Calculated properties

r2SCAN+D3(BJ) gives TaHfSe<sub>2</sub>Te<sub>2</sub> (No. 10) an energy of formation of -0.93 eV/atom.

MGGAC gives CdRb<sub>2</sub>F<sub>6</sub> (No. 225) (remark: doubtful: a missing or small moment may come from starting with too little spin, or none) a density of states within about 0.2 eV of the Fermi level of 0.992 states/eV per atom.

DFT-HSE06 predicts that GaIn<sub>2</sub>Sc<sub>3</sub>N<sub>6</sub> (No. 156) has a computed band gap of 2.29 eV.

DFT (LDA) predicts that MoLi<sub>2</sub>NaF<sub>6</sub> (No. 148) (uniaxial [0001] strain of +1.5%) has a largest spin moment on one atom of 2.498 μB.

DFT-r2SCAN gives TaTi3Sb2P2 (P3m1) a lowest optical phonon at the zone centre (negative if imaginary) of 92.06 cm⁻¹.

DFT-r2SCAN gives Sn2GeSi (P3m1) (+0.75% biaxial strain in the (11-20) plane) a volume of 28.2 Å³/atom.

HISS+SOC predicts that MgAu2Sn (Fm-3m) has a computed band gap of 0.00 eV.

DFT-r2SCAN gives AlB2N2P (I-4m2) (+3% uniaxial strain along [001]) a volume of 9.5 Å³/atom.

BEEF-vdW gives Zn<sub>2</sub>RuY<sub>2</sub> (No. 139) (remark: doubtful) a density of states within about 0.2 eV of the Fermi level of 0.386 states/eV per atom.

DFT-HSE06 predicts that PdBaAs (No. 187) (remark: without LO-TO splitting) has a top optical phonon of 203 cm-1.

PET-OMAD-S (machine-learned potential) gives InZnCu (No. 216) (remark: without LO-TO splitting) a top optical phonon of 186 cm-1.

DFT-r2SCAN gives Al<sub>4</sub>P<sub>2</sub>AsSb (No. 25) a mean electron mass of 0.28 m_e.

DFT-HSE06 gives tungsten(VI) oxide (No. 60) (P = 9 GPa) a lowest optical phonon at the zone centre (negative if imaginary) of -83.56 cm⁻¹.

DFT-HSE06 predicts that PdAuNiSn (P3m1) (on the lattice of InAuNiSn) has a computed band gap of 0.00 eV.

DFT-HSE06 predicts that CdAg<sub>4</sub>N<sub>2</sub> (No. 166) has a density of states within about 0.2 eV of the Fermi level of 0.131 states/eV per atom.

GFN1-xTB (tight binding) gives MoTiS<sub>4</sub> (No. 160) (remark: doubtful: it relaxed to a cell whose proportions differ from the given one's by over 8%) a computed smallest direct gap of 0.390 eV.

DFT-PBEsol gives Ga<sub>5</sub>P<sub>4</sub>As (No. 82) a hole mass (harmonic mean over directions) of 0.184 m_e, a shear modulus (Hill average) of 51.04 GPa, a Young's modulus (Hill average) of 126.7 GPa, an elastic constant C11 of 139.8 GPa and an elastic constant C12 of 47.35 GPa.

PBEsol+D3(BJ) gives KSr2O6I (R-3) (remark: without LO-TO splitting) a top optical phonon of 711 cm-1.

DFT-PBEsol gives SrMgGa2 (R3m) an energy of formation of -0.25 eV/atom.

DFT-PBEsol gives La<sub>2</sub>MgGeO<sub>6</sub> (No. 12) a bulk modulus of 160 GPa.

DFT (LDA) predicts that Ga<sub>5</sub>Au (No. 189) has a density of states within about 0.2 eV of the Fermi level of 0.330 states/eV per atom.

HSEsol gives CdSe (Fm-3m) a highest zone-centre vibration of the computed cell of 161.2 cm⁻¹.

DFT-r2SCAN predicts that Mn<sub>2</sub>MoSi (No. 225) has an energy of formation of -0.13 eV/atom.

DFT-r2SCAN predicts that cadmium cyanamide (No. 166) (-1% (0001) biaxial strain) has a volume of 13.0 Å³/atom. As measured, unstrained CdCN2 (R-3m) has a volume of 13.10 Å³/atom (diffraction).